crystal, space group, system, functional, result, experiment
Ir1 Pd3, "P-6m2, No. 187", -, SevenNet-l3i5 (machine-learned potential), shear modulus (Hill average) 63.30 GPa; Young's modulus (Hill average) 171.7 GPa; elastic constant C11 298.5 GPa; elastic constant C12 173.6 GPa; elastic constant C13 131.2 GPa; elastic constant C33 318.8 GPa, -
Heusler Ni2MnSn, -, -, DFT (LDA), density of states within about 0.2 eV of the Fermi level 0.698 states/eV per atom; mean Fermi velocity 4.034 10⁵ m/s; spin polarisation near the Fermi level -31.03 %; largest spin moment on one atom 3.207 μB, -
CdI2-type magnesium iodide, "P-3m1, No. 164", +1.6% biaxial strain in the (0001) plane, PET-OMAD-S+D3(BJ) (machine-learned potential), lowest optical phonon at the zone centre (negative if imaginary) 67.29 cm⁻¹, -
Al1 Bi2 O6 Sc1, "P4/mmm, No. 123", -, DFT-PBEsol, volume 11.8 Å³/atom, -
sodium bismuth sulfide, "R-3m, No. 166", +1.6% biaxial strain in the (0001) plane, r2SCAN+D3(BJ), "energy relative to the unstrained cell 3.573 meV/atom; mean in-plane stress, positive in tension 1.592 GPa", -
cesium silver antimony chloride double perovskite, -, -, DFT-PBE, volume 31.8 Å³/atom, "volume = 30.32 Å³/atom (213 K, diffraction)"
Cu1 Zr1, "Pm-3m, No. 221", -1% uniaxial strain along [110], DFT-PBE, density of states within about 0.2 eV of the Fermi level 1.326 states/eV per atom; mean Fermi velocity 3.053 10⁵ m/s, -
Cr1 P4 W1, "Cm, No. 8", -, DFT-PBE, lowest optical phonon at the zone centre (negative if imaginary) 203.1 cm⁻¹, -
wurtzite zinc oxide, "P6_3mc, No. 186", +3% biaxial strain in the (0001) plane, WC, "energy relative to the unstrained cell 12.09 meV/atom; mean in-plane stress, positive in tension 5.526 GPa", -
Ge1 Hg4 S6, "Cc, No. 9", -0.75% biaxial strain in the (001) plane, PET-OMAD-S+D3(BJ) (machine-learned potential), volume 22.1 Å³/atom, -
Li2MnFeO4, P2, -, DFT-PBE, lattice constant a 2.884 Å; lattice constant b 5.916 Å; density 4.278 g/cm³; mean distance to the nearest neighbour 1.999 Å; β of the conventional cell 90.42 °; shortest distance from O to its first shell of neighbours 1.920 Å, -
Au1 Nb6 Pt1, "Pm-3, No. 200", -1.6% biaxial strain in the (001) plane, MACE-MPA-0 (machine-learned potential), volume 17.3 Å³/atom, -